Q: What does B3LYP give for Sr2Pb3GeSb3As in Cm (remark: doubtful)?
A: The theoretical band gap is 0.5 eV.

Task: estimate the DFT-r2SCAN result for In4SbPBi2 in I-4 (+1% biaxial strain in the (001) plane).
Answer: theoretical band gap 0.0 eV

Q: What does r2SCAN+rVV10 give for güggenite (MgCu2O3)?
A: The theoretical band gap is 0.0 eV.
Experiment gives MgCu2O3 (Pmmn) a band gap of 1.0 eV.

Task: estimate the DFT-HSE06 result for Sr6SiO8 in Fm-3m.
Answer: theoretical band gap 2.9 eV

Task: estimate the DFT-r2SCAN result for Al3P2As in P3m1 ((0001)-plane biaxial strain: +2.25%, cell clamped out of plane).
Answer: theoretical band gap 1.8 eV

Q: What does DFT-HSE06 give for intermetallic Mo2Co2PtNi in P4/mmm?
A: The theoretical band gap is 0.0 eV.

Task: estimate the DFT-HSE06 result for CdSnGeZnO4 in Pm.
Answer: theoretical band gap 1.7 eV

Q: What does DFT-r2SCAN give for Rb2SeBr6 in Fm-3m (on the lattice of Rb2SeCl6)?
A: The theoretical band gap is 1.6 eV.

Task: estimate the HISS result for Nb2Rh2BiSb (niobium rhodium bismuth antimonide) in P-4m2.
Answer: theoretical band gap 0.0 eV

Q: What does HISS give for NaIO3 (sodium iodate) in P63?
A: The theoretical band gap is 6.1 eV.

Task: estimate the DD-PBE0+SOC result for Cs4Na2Li2Te3Se in Fmm2.
Answer: theoretical band gap 3.3 eV

Task: estimate the DFT-HSE06 result for Au2InAlTe4 in I-4.
Answer: theoretical band gap 0.6 eV